Computed values

crystal	space group	system	functional	remark	result	experiment
MgZnO2	R-3m	neutral Zn vacancy, 32-site supercell, all Δμ = 0 relative to the elemental phases	DFT (LDA)	doubtful: it includes the strain energy of another functional's geometry	ΔE_f 5.87 eV	-
Sn2Ge2SSe3	Pm	-	GLLB-SC	-	calculated smallest direct gap 1.425 eV	-
zinc-blende BP	F-43m	(110) surface, 6.4 Å film	DFT-PBE	-	valence band maximum below the vacuum level 5.77 eV	-
PbSO3 (010)	P2_1/m	5.4 Å thick	DFT (LDA)	-	valence band maximum below the vacuum level 6.14 eV	-
chalcopyrite AgInSe2 (110)	I-42d	8.6 Å thick	DFT (LDA)	-	specific surface energy 0.43 J/m2	-
TiPtS2Se2	P-3m1	Sb on the Pt site, 1 of 4 replaced	rev-vdW-DF2	doubtful	mean density of states in a window of roughly ±0.4 eV centred on E_F 0.306 states/eV per atom	-
Mg3CdO4 (010)	C2/m	7.7 Å thick	DFT-PBE	-	valence band maximum below the vacuum level 4.60 eV	-
AlB2-type ScB2 (11-20)	-	6.3 Å thick	DFT-PBEsol	-	vacuum work function 3.87 eV	work function = 5 eV (single crystal, (11-20) face, synchrotron X-ray photoemission)
TaNbC2	P4/mmm	-	DFT (LDA)	-	a 3.123 Å; c 4.400 Å; crystallographic density D_x 11.52 g/cm^3; mean nearest-neighbour distance 2.200 Å; separation of the closest pair of atoms 2.200 Å	-
alpha-GaF3	-	neutral Ga self-interstitial, F-rich limit, 32-atom supercell	rSCAN	doubtful: it includes the strain energy of another functional's geometry	ΔE_f 16.05 eV	-
SnGeO4	Cmmm	(010) surface, 9.8 Å film	DFT-r2SCAN	doubtful: it includes the strain energy of another functional's geometry	specific surface energy 1.38 J/m2	-
baddeleyite-type NbNO (010)	-	5.0 Å thick	HSE06@PBE	-	calculated smallest direct gap 2.047 eV	NbNO (P21/c): band gap = 2.1 eV (film)
Mg2GeSiN4	P2_1	-	DFT-r2SCAN	-	m_e* 0.32 mₑ	-
Zr2Ti2Si3Ge	P1	neutral Si on the Ge site, 32 atoms per supercell	DFT-r2SCAN	-	mean density of states in a window of roughly ±0.4 eV centred on E_F 0.377 states/eV per atom	-
SnGeTi2O8	Pmmm	-	rigid-ion Morse (force field)	doubtful: the cell and its end members may not have kept one structure	ΔE_mix vs. Pmmm GeTiO4 and Pmmm SnTiO4 9.221 meV/atom	-
Ca5Si3	Fmmm	Ni on the Si site (8-fold site), 1 of 12 replaced	DFT-r2SCAN	-	substitution energy E_sub 2.29 eV	-
ZrGeTe4	Cmc2_1	Sb on the Te site (site 1 of 4), 1 of 24 replaced	DFT (LDA)	doubtful: it includes the strain energy of another functional's geometry	substitution energy E_sub 0.66 eV	-
HfTiN	Cmmm	-	DFT-r2SCAN	-	mean density of states in a window of roughly ±0.4 eV centred on E_F 0.437 states/eV per atom	-
VAuZn2 (110)	P4/mmm	3.9 Å thick	DFT-PBE	-	vacuum work function 4.42 eV	-
Ag2AlGaO4	P2/m	-	DFT-PBEsol	-	ΔE_mix vs. R-3m AgGaO2 and R-3m AgAlO2 6.461 meV/atom	-
HfTiSi4 (010)	Amm2	3.6 Å thick	DFT-PBEsol	-	mean nearest-neighbour distance 2.440 Å; slab thickness d between the centres of the outermost atoms 2.769 Å; separation of the closest pair of atoms 2.362 Å	-
Li3Cl2Br	P3m1	Se substituting for Br (site 2 of 2), 1 in 8	DFT (LDA)	-	net spin magnetization integrated over the cell 1 μB; maximum site-projected spin moment 0.459 μB	-
BiSbSeTe2	P2/m	nanosheet, 2-layer	optB88-vdW	-	m_e* 0.09 mₑ	-
ZrTiN2	P3m1	neutral Zr vacancy, 36-site supercell, all Δμ = 0 relative to the elemental phases	DFT-PBEsol	doubtful: it includes the strain energy of another functional's geometry	ΔE_f 4.39 eV	-